Simulation summary

* ScFeB2 [Pnma]: r2SCAN cell volume per atom 10.2 Å³/atom
* La2CuPaO6 [P6_3/mmc]: r2SCAN cell volume per atom 15.8 Å³/atom
* strontium hydroxide [P-3m1]: r2SCAN+rVV10 cell volume per atom 12.4 Å³/atom
* MgAl2 [Fd-3m]: r2SCAN cell volume per atom 18.4 Å³/atom
* Li8Sr2Cu3N5 [Cmmm]: r2SCAN cell volume per atom 13.1 Å³/atom
* BaBe2Si2 [I4/mmm]: r2SCAN cell volume per atom 17.8 Å³/atom
* rubidium hexafluorozirconate [P-3m1]: r2SCAN cell volume per atom 17.2 Å³/atom [experiment: volume = 17.60 Å³/atom (diffraction)]
* CaZrF6 [P42/m], no spin: r2SCAN cell volume per atom 12.8 Å³/atom
* Pb2InNb3O10 [Pmc2_1]: r2SCAN cell volume per atom 15.1 Å³/atom
* LiYS2 [I4_1/amd]: r2SCAN cell volume per atom 20.6 Å³/atom
* CaSnP2Se6 [Pc]: r2SCAN cell volume per atom 25.9 Å³/atom
* ditungsten boride [Cmcm]: r2SCAN cell volume per atom 12.2 Å³/atom [experiment: W2B (I4/mcm): volume = 12.26 Å³/atom (diffraction)]
* Bi2O3 [P-421c]: r2SCAN cell volume per atom 17.4 Å³/atom [experiment: volume = 16.91 Å³/atom (diffraction)]
* Lu2ZnO2I4 [P-4m2]: r2SCAN cell volume per atom 27.9 Å³/atom
* Lu3Ni4Ir2B3 [C2]: PBE cell volume per atom 13.9 Å³/atom
* Li4BN2(N3) [R-3m]: r2SCAN cell volume per atom 11.7 Å³/atom
* LiBa2GaO4 [Cmc2_1]: r2SCAN cell volume per atom 15.5 Å³/atom
* Li3Si [P6_3/mmc]: r2SCAN cell volume per atom 15.3 Å³/atom
* barium tellurite [R3m]: r2SCAN cell volume per atom 18.5 Å³/atom [experiment: BaTeO3 (P21/m): volume = 18.76 Å³/atom (diffraction)]
* AlMoO4 [C2/m]: r2SCAN+D4 cell volume per atom 9.8 Å³/atom
* Na3BaTl2 [P6/mmm]: PBEsol cell volume per atom 32.5 Å³/atom
* CaThAl4C4 [P-3m1]: r2SCAN cell volume per atom 13.3 Å³/atom
* KAg3S2 [P-3m1]: r2SCAN cell volume per atom 27.4 Å³/atom
* Na2ZnTiO4 [P2/c]: r2SCAN cell volume per atom 10.6 Å³/atom
* Li2LaIn [Fm-3m]: r2SCAN cell volume per atom 22.7 Å³/atom
* NaLiSe [Pnma]: PBE cell volume per atom 19.9 Å³/atom
* NaSrNiGe [Cmcm]: r2SCAN cell volume per atom 29.1 Å³/atom
* Hg8Sb3O4F15 [P1]: r2SCAN cell volume per atom 19.5 Å³/atom
* RhBe4Ge [F-43m]: r2SCAN cell volume per atom 9.8 Å³/atom
* SrLuCuTe3 [Cmcm]: r2SCAN+rVV10 cell volume per atom 28.6 Å³/atom
* Sc2Te3 [Fddd]: HSE06 cell volume per atom 30.2 Å³/atom [experiment: volume = 29.41 Å³/atom (298 K, diffraction)]
* BaSrSn2P2 [P4mm]: r2SCAN cell volume per atom 30.8 Å³/atom